trigonal Pt2RhCo5 (P3m1) | MACE-MPA-0 (machine-learned potential) | isotropic shear modulus μ (Hill approximation): 59.37 GPa | Young's modulus (Voigt–Reuss–Hill average): 163.3 GPa | elastic tensor component C11: 385.2 GPa | elastic tensor component C12: 160.1 GPa | elastic tensor component C13: 135.2 GPa | elastic tensor component C33: 343.2 GPa
tetragonal Ta2AuCuAg4Te8 (I-4m2) | PBE0 | calculated smallest valence-to-conduction band gap at the same k-point: 2.701 eV
tetragonal Li2Au2La (I4/mmm), +0.8% (001) biaxial strain | r2SCAN | out-of-plane strain normal to (001): -0.770 %
monoclinic Fe2K6O5 (Cm) | r2SCAN | largest atomic spin magnetic moment: 3.451 μ_B
trigonal Pb4GeSi7 (P3m1) | HSE06 | calculated energy gap: 0.0 eV
cubic Ag3AsO4 (P-43n), -1% (001) biaxial strain | WC | electronic DOS in a window of about ±0.4 eV centered on the Fermi energy: 0.305 states/eV per atom
trigonal In6N4PAs (P3m1), -2% (0001) biaxial strain | PBEsol | average in-plane normal stress (+ tensile, − compressive): -3.730 GPa
monoclinic ZnN6 (C2), -2% (001) biaxial strain | DD-r2SCANH | calculated smallest valence-to-conduction band gap at the same k-point: 6.695 eV
orthorhombic Sc2LaO4 (Cmcm) | r2SCAN | electronic DOS in a window of about ±0.4 eV centered on the Fermi energy: 0.263 states/eV per atom | isotropic shear modulus μ (Hill approximation): 88.63 GPa | Young's modulus (Voigt–Reuss–Hill average): 226.6 GPa | Poisson's ratio (Hill): 0.278 | aggregate compressional wave velocity V_P: 7.272 km/s | v_t (polycrystal): 4.030 km/s
trigonal TiSn2S4Se2 (P3m1) | r2SCANh | calculated smallest valence-to-conduction band gap at the same k-point: 1.094 eV
monoclinic WMoSrS6 (C2/c) | r2SCAN | m_e*: 0.56 m_e
rhombohedral Ga2ZnPt4La (R-3m) | vdW-DF2 | atomic volume: 20 Å^3/atom
ZnRhF6 (R-3) | optPBE-vdW | magnetization M: 0.1 μ_B/atom
monoclinic SnPb2MgTe4 (P2/m) | HSE06 | calculated energy gap: 0.4 eV
monoclinic Au9CoAg2 (C2/m) | PBEsol | avg. NN distance at the Co site (12 neighbors): 2.827 Å
quartz (SiO2) (P3221) | non-SCC DFTB (tight binding) | atomic volume: 12 Å^3/atom [experimental value: volume = 12.54 Å³/atom (diffraction)]